Sc2GaN3 (I4/mmm), -3% uniaxial strain along [001] / GGA-PBEsol / hole conductivity effective mass (directional harmonic mean) 0.360 m0 / arithmetic mean of the Voigt and Reuss shear moduli 147.2 GPa / E$_{VRH}$ 360.9 GPa / second-order elastic constant C$_{11}$ 393.3 GPa / second-order elastic constant C$_{12}$ 62.06 GPa
beta-PbF$_2$, pressure: 5 GPa / PET-OMAD-S (machine-learned potential) / longitudinal sound speed in the polycrystalline material 3.789 km/s / polycrystalline shear wave velocity 1.529 km/s / Debye temperature from elastic wave velocities 204.1 K [experimental value: PbF2 (fluorite, Fm-3m) at ambient pressure: longitudinal speed of sound 3.431 km/s (single crystal, 300 K, Hill average of single-crystal constants, ultrasonic pulse), transverse speed of sound 1.72 km/s (polycrystal), Debye temperature 230 K (low-temperature limit)]
GaAl$_2$P$_2$As (I-4m2, tetragonal) / PET-OMat-S+D3(BJ) (machine-learned potential) / ΔE$_f$ -0.46 eV/atom
TiNiSn (F-43m, cubic), same cell size and shape as HfNiSn / GGA-PBEsol / net magnetization 0.00 μB per atom
SnSiO$_4$ (I-4, tetragonal), -3.6% strain along the [001] axis, no transverse cell relaxation / r²SCAN (remark: doubtful) / hole conductivity effective mass (directional harmonic mean) 4.021 m0
Hf$_2$CB (R-3m, rhombohedral) / GGA-PBEsol / density 12.21 g/cc / mean distance to the closest neighbouring atom 2.326 angstrom / lattice parameter a 3.282 angstrom / cell parameter along the c axis 16.62 angstrom / mean distance d$_{avg}$ of the 6 nearest atoms from the B site 2.392 angstrom
Al$_4$P$_3$As (P-4m2, tetragonal) / GGA-PBEsol / ΔE$_f$ -0.53 eV/atom
zinc-blende CdTe, +2.4% (001) biaxial strain / GGA-PBEsol / volume 34.7 Å^3/atom [experimental value: unstrained CdTe (F-43m): volume 34.01 Å³/atom (diffraction)]
body-centered cubic W / GGA-PBEsol / intrinsic resistivity at 300 K 5.2 μΩ-cm [experimental value: resistivity 5.5 μΩ cm (293 K)]
TaTiMo (P3m1, trigonal), same cell size and shape as TaWMo / GGA-PBEsol / intrinsic resistivity at 300 K 24.8 μΩ-cm
Mg$_4$TeSe$_3$ (Cm, monoclinic) / PET-OMAD-S (machine-learned potential) / bulk modulus K 43 GPa
CdCS3 (R-3c) / DFT-LDA / CBM effective mass 0.48 m0
half-Heusler LiCdN (F-43m, cubic) / PET-OMat-S (machine-learned potential) / longitudinal sound speed in the polycrystalline material 4.828 km/s / polycrystalline shear wave velocity 1.856 km/s / Debye temperature from elastic wave velocities 266.0 K
RuO$_2$ (P4$_2$/mnm, tetragonal), pressure: 6 GPa / r²SCAN / computed bandgap energy 0.00 eV [experimental value: RuO2 (P42/mnm) at ambient pressure: band gap 0 eV (a metal, no gap)]
HfZr3N4 (Pm-3m) / GGA-PBEsol / N(E) within ~0.4 eV of E$_F$ 0.321 states/eV per atom / arithmetic mean of the Voigt and Reuss shear moduli 161.8 GPa / E$_{VRH}$ 406.0 GPa / Γ-point frequency of the computational cell's topmost phonon branch 508.4 cm-1 / mixing energy relative to ZrN and HfN in the Fm-3m structure 0.920 meV/atom / ν$_{VRH}$ 0.254
hexagonal close-packed Re, +1.5% (10-10) biaxial strain / GGA-PBEsol / cell parameter along the c axis 4.509 angstrom / density 20.85 g/cc / mean distance to the closest neighbouring atom 2.738 angstrom / shortest Re–X distance (X in the first shell) 2.738 angstrom / maximum distance from Re to its first-shell neighbors 2.792 angstrom / out-of-plane strain normal to (10-10) -1.115 % [experimental value: unstrained Re (P63/mmc): a = 2.76, c = 4.45 Å, density 21.02 g/cm³ (given as specific gravity)]
ZnSiN$_2$ (R3m, rhombohedral), +0.75% (0001) biaxial strain / SevenNet-l3i5+D3(BJ) (machine-learned potential) / ΔE vs. the undeformed cell 1.493 meV/atom / mean in-plane normal stress in the tension-positive convention 3.020 GPa
RbICl$_2$ (R-3m, rhombohedral) / r²SCAN / CBM effective mass 1.06 m0
GaAl$_2$N$_3$ (I4/mmm, tetragonal), -1.5% (100) biaxial strain / GGA-PBE / ΔE vs. the undeformed cell 8.076 meV/atom / mean in-plane normal stress in the tension-positive convention -9.688 GPa
B2 RuAl (Pm-3m), -2.25% biaxial strain in the (111) plane / GGA-PBE / ρ$_{0λ}$ within the basal plane 5.488 10⁻¹⁶ Ω m² / (ρλ)_c 5.666 10⁻¹⁶ Ω m² / ΔE vs. the undeformed cell 18.74 meV/atom / mean in-plane normal stress in the tension-positive convention -10.04 GPa
K$_2$CaC$_2$O$_6$ (R-3m, rhombohedral) / GGA-PBEsol / volume 13.7 Å^3/atom [experimental value: volume 13.83 Å³/atom (diffraction)]
D022 TiAl$_3$ (I4/mmm, tetragonal) / r²SCAN (remark: doubtful) / Drude plasma energy ħω_p along the c axis 4.144 eV
AlCu (P6$_3$/mmc, hexagonal) / LDA (VWN) / N(E) within ~0.2 eV of E$_F$ 0.256 states/eV per atom / mean carrier speed at the Fermi energy 7.653 10⁵ m/s
BeHgS$_2$ (R3m, rhombohedral) / GGA-PBEsol / lattice parameter a 3.725 angstrom / cell parameter along the c axis 19.18 angstrom / density 5.917 g/cc / mean distance to the closest neighbouring atom 2.190 angstrom / shortest Be–X distance (X in the first shell) 2.038 angstrom / maximum distance from Be to its first-shell neighbors 2.234 angstrom
Li$_2$ZrN$_2$ (P-3m1, trigonal), +2% strain along the [11-20] axis, no transverse cell relaxation / HSE06@PBE / computed bandgap energy 2.94 eV
rutile GeO$_2$, +1.5% equibiaxial strain in (001), other strain components zero / rigid-ion Morse (force field) / ΔE vs. the undeformed cell 7.653 meV/atom / mean in-plane normal stress in the tension-positive convention 8.271 GPa
Heusler NbRu$_2$Al / GGA-PBEsol (remark: without LO-TO splitting) / highest optical phonon frequency at Γ 308 cm-1
RbYS2 (R-3m), -3% biaxial strain in the (0001) plane / GGA-PBEsol / lattice parameter a 3.896 angstrom / cell parameter along the c axis 23.08 angstrom / density 3.915 g/cc / mean distance to the closest neighbouring atom 2.844 angstrom / shortest S–X distance (X in the first shell) 2.712 angstrom / maximum distance from S to its first-shell neighbors 2.712 angstrom [experimental value: unstrained RbYS2 (R-3m): a = 4.044 Å (X-ray diffraction)]
LuTl$_3$ (Pm-3m, cubic) / GGA-PBEsol (remark: doubtful) / N(E) within ~0.2 eV of E$_F$ 0.434 states/eV per atom / mean carrier speed at the Fermi energy 7.511 10⁵ m/s
hexagonal TaB$_2$, -1% (11-20) biaxial strain / r²SCAN / intrinsic resistivity at 300 K 10.3 μΩ-cm [experimental value: unstrained TaB2 (AlB2 type, P6/mmm): resistivity 33 μΩ cm]
NbV$_3$ (Fm-3m, cubic) / GGA-PBE (remark: doubtful: it includes the strain energy of another functional's geometry) / mixing enthalpy (reference states: V and Nb, both in space group Im-3m) 52.04 meV/atom
akimotoite (MgSiO$_3$) / PET-OMAD-S (machine-learned potential) / arithmetic mean of the Voigt and Reuss shear moduli 124.7 GPa / E$_{VRH}$ 308.9 GPa / second-order elastic constant C$_{11}$ 427.2 GPa / second-order elastic constant C$_{12}$ 142.1 GPa / second-order elastic constant C$_{13}$ 76.77 GPa / second-order elastic constant C$_{33}$ 346.5 GPa [experimental value: shear modulus 132 GPa (single crystal, Brillouin spectroscopy at room conditions), C11 472 GPa (ilmenite, single crystal), C12 168 GPa (ilmenite, single crystal), C13 70 GPa (ilmenite structure, 298 K), C33 382 GPa (ilmenite structure, 298 K); MgSiO3 (phase not stated): Young's modulus 90 GPa (ceramic)]